Calculated properties

Calculations on alpha-manganese selenide with DFT-HSE06 (remark: not the ground state) yield a magnetization M of 2.50 μ_B/atom.

With DFT-HSE06, we obtain for Nd2CdHg (P4/mmm) (1 + 1 superlattice) (remark: doubtful: the cells may be in different spin or electronic states, so their differences needn't come from the stated change) a magnetization M of 1.92 μ_B/atom.

With r2SCAN+rVV10, we obtain for HfVSe2S2 (P-3m1, #164) (superlattice with 2/2 periodicity) a magnetization M of 0.19 μ_B/atom.

With DFT-PBEsol, we obtain for Mn2CoNiSi2 (P21/c, #14) (superlattice with 2/2 periodicity) a magnetization M of 0.95 μ_B/atom.

Calculations on IrCo4 (C2/m, #12) with mBEEF yield a magnetization M of 1.60 μ_B/atom.

Calculations on CeAgOS (P4/nmm, #129) with DFT-r2SCAN yield a magnetization M of 0.25 μ_B/atom.

Calculations on ordered MnCo2Si0.5Ge0.5 (P4/mmm, #123) (superlattice with 1/1 periodicity) with PBEsol+SOC yield a magnetization M of 1.25 μ_B/atom.

With DFT (LDA), we obtain for TiAu2 (I4/mmm) a magnetization M of 0.00 μ_B/atom.

Calculations on EuLiTeF (P4/nmm) with DFT-r2SCAN yield a magnetization M of 1.75 μ_B/atom.

Calculations on ordered CeSeBr0.5Cl0.5 (P-4m2, #115) (superlattice with 1/1 periodicity) with WC yield a magnetization M of 0.32 μ_B/atom.

Calculations on GdTaO4 (P2/c) with DFT-PBEsol yield a magnetization M of 1.17 μ_B/atom. In experiments on GdTaO4 (C2/c), the saturation moment per atom is 1.147 μB (powder, saturating magnetisation at 2 K and 9 T).

With PBEsol+SOC, we obtain for UCo2Pt2Sn (P-4m2, #115) (superlattice with 2/2 periodicity) (remark: doubtful) a magnetization M of 0.08 μ_B/atom.

With HSEsol, we obtain for Eu2HFCl2 (P21/m) (2 + 2 superlattice) a magnetization M of 2.33 μ_B/atom.

With DFT-r2SCAN, we obtain for MgNbCo2 (Fm-3m, #225) a magnetization M of 0.26 μ_B/atom.

With HSE03, we obtain for MnPtSe4 (C2/m, #12) a magnetization M of 0.52 μ_B/atom.

With DFT (LDA), we obtain for LaZrMn4 (F-43m, #216) (superlattice with 1/1 periodicity) a magnetization M of 0.71 μ_B/atom.

Calculations on hcp Ni (P63/mmc) with DFT-PBEsol yield a magnetization M of 0.64 μ_B/atom. Experimentally, Ni (Fm-3m) has a saturation moment per atom of 0.6 μB (bulk).

With DFT (LDA), we obtain for CoCu3 (I4/mmm) a magnetization M of 0.33 μ_B/atom.

Calculations on Fe3CoPdPt (P2/m, #10) (superlattice with 1/1 periodicity) with DFT-PBEsol yield a magnetization M of 1.78 μ_B/atom.

Calculations on CoRhPt4 (Cmmm, #65) (superlattice with 1/1 periodicity) with MS-B86bl yield a magnetization M of 0.57 μ_B/atom.

With DFT-HSE06, we obtain for AgAuCu2Co2Sn2 (Pmmm) (2 + 2 superlattice) (remark: doubtful: the cell isn't fully relaxed) a magnetization M of 0.52 μ_B/atom.

With TASK, we obtain for FeCo2Ni2 (P4/m, #83) (superlattice with 1/1 periodicity) a magnetization M of 1.61 μ_B/atom.

With DFT-r2SCAN, we obtain for Mn2Co2Pt2AlGa (Pmn21) (2 + 2 superlattice) a magnetization M of 1.26 μ_B/atom.

Calculations on Heusler FeCo2Ge (Fm-3m) with TM yield a magnetization M of 1.47 μ_B/atom. When it is measured, the saturation moment per atom is 1.425 μB (full-Heusler).